PBE+U gives perovskite LuNiO3 [Pnma, #62] a largest spin moment on one atom of 1.330 μB. Measurements on LuNiO3 (Pnma) find an ordered moment of 1.4 μB (for Ni, the larger of two Ni sites' moments, at 2 K, by neutron diffraction, on a powder). PBE+U predicts that orthorhombic CdMnO7Ta2 [Ima2, #46] has a net magnetic moment of 0.00 μB per atom. r2SCAN predicts that cubic HfIr2 [Fd-3m, #227] has a volume of 16.6 Å³ per atom. MACE-MPA-0 (machine-learned potential) gives wolframite-type ScNbO4 [P2/c] a formation energy of -3.19 eV per atom. LDA predicts that monoclinic Cd3MgTe5Zn [Cm, #8] has a hole mass (harmonic mean over directions) of 0.177 m_e. PBE predicts that Ti3VO8 [C222] (remark: doubtful) has a density of states within about 0.4 eV of the Fermi level of 0.276 states/eV per atom and a spin polarisation near the Fermi level of 91.45 %. PET-MAD-S 1.6 (machine-learned potential) gives monoclinic CGe9 [Cm, #8] (+3% equibiaxial strain in (010), other strain components zero) an energy relative to the unstrained cell of 19.89 meV/atom and a mean in-plane stress, positive in tension of 4.863 GPa. revPBE+D3(BJ) predicts that CuAu-type In0.5Ga0.5As has a lowest optical phonon at the zone centre (negative if imaginary) of 50.93 cm⁻¹. PBE gives cubic AlPdScZn [F-43m, #216] (remark: without LO-TO splitting) a highest zone-center phonon frequency of 250 cm⁻¹. PET-OMAD-S (machine-learned potential) predicts that trigonal ordered Cd0.5Zn0.5O [P3m1, #156] has a volume of 13.8 Å³ per atom. PBEsol gives orthorhombic ordered Ga0.2In0.8As [Imm2, #44] (P = 0.5 GPa) a volume of 26.8 Å³ per atom. PBEsol predicts that tetragonal MnRuV2 [P4/mmm, #123] has a volume of 12.2 Å³ per atom. rSCAN predicts that orthorhombic InN4Sc2Y [Pmm2, #25] (under biaxial strain of +1% in the (001) plane) has a mean electron effective mass of 0.31 electron masses. RPBE predicts that Rb3Na2Br5 [I4/mmm] (+4.5% biaxial strain in the (001) plane) has a hole mass (harmonic mean over directions) of 2.429 m_e, an energy relative to the unstrained cell of 11.91 meV/atom and a mean in-plane stress, positive in tension of 0.906 GPa. PBEsol predicts that orthorhombic HfSi6Ta2 [C222, #21] has a density of states within about 0.2 eV of the Fermi level of 0.209 states/eV per atom. rev-vdW-DF2 gives orthorhombic Mo2ReTe8Ti [Pmm2, #25] a density of states within about 0.4 eV of the Fermi level of 0.304 states/eV per atom. PBE predicts that monoclinic CdMnO4Zn2 [Pm, #6] (in the MgCdZn2O4 lattice) has a theoretical band gap of 0.00 eV. PBE+U predicts that monoclinic Cu2O7V2 [C2/m, #12] has a mean electron effective mass of 2.22 electron masses. r2SCAN predicts that orthorhombic Hf2O8VW [Cmmm, #65] (under biaxial strain of -1% in the (100) plane) has a longest distance from Hf to its first shell of neighbours of 2.113 Å and a strain normal to the (100) plane of 0.367 %. PET-MAD-S 1.6 (machine-learned potential) gives rhombohedral C2N3Nb5 [R-3m, #166] (under biaxial strain of -0.5% in the (10-10) plane) an energy relative to the unstrained cell of 0.469 meV/atom and a mean in-plane stress, positive in tension of -1.493 GPa. PBEsol gives monoclinic Bi7Cs3Se12 [Cm, #8] (uniaxial strain ∥ [100]: +2%) a hole mass (harmonic mean over directions) of 0.317 m_e, an energy relative to the unstrained cell of 1.288 meV/atom and a uniaxial stress, positive in tension of 0.628 GPa. GLLB-SC predicts that γ-In2S3 (under biaxial strain of -2% in the (0001) plane) has a theoretical smallest direct gap of 1.919 eV. When unstrained In2S3 (β, I41/amd) is measured, the smallest direct gap is 2.0 eV (300 K, optical). HSE06 gives tetragonal As4MgSn5 [P-42m, #111] a theoretical band gap of 0.00 eV. LDA gives monoclinic PdPtSe4 [P2/m, #10] a density of states within about 0.2 eV of the Fermi level of 0.368 states/eV per atom. LDA gives orthorhombic As2Ga2InP [Imm2, #44] a theoretical smallest direct gap of 0.297 eV. PET-OMat-S (machine-learned potential) predicts that trigonal As4CMoV4 [P3m1, #156] has an elastic constant C44 of 141.9 GPa, a Poisson's ratio (Hill average) of 0.250, a longitudinal speed of sound in a polycrystal of 6.445 km/s, a transverse speed of sound in a polycrystal of 3.722 km/s and an elastic Debye temperature of 509.7 K. r2SCAN predicts that Zn4GeSiO8 [I-4] has a theoretical band gap of 2.94 eV. PBE+D3(BJ) gives CuGaO2 [P3m1] (-1% biaxial strain in the (0001) plane) a theoretical band gap of 0.00 eV. Experiment gives unstrained CuGaO2 (phase not stated) an optical gap of 3.6 eV (direct absorption edge, at F and L points). LDA gives rhombohedral BInP2 [R3m, #160] a volume of 17.4 Å³ per atom. r2SCAN+rVV10 gives TeO3 [R-3c] (at 5 GPa) a volume of 10.9 Å³ per atom. Measurements on TeO3 (R-3c) at ambient pressure find a volume of 11.35 Å³/atom (diffraction). PBE gives rhombohedral Au4InSn [R3, #146] (P = 8 GPa) a density of states within about 0.2 eV of the Fermi level of 0.291 states/eV per atom. PBEsol predicts that hexagonal WO3 [P6/mmm] has a shear modulus (Hill average) of 116.3 GPa, a Young's modulus (Hill average) of 288.6 GPa, an elastic constant C11 of 388.5 GPa, an elastic constant C12 of 91.57 GPa and an elastic constant C13 of 32.36 GPa.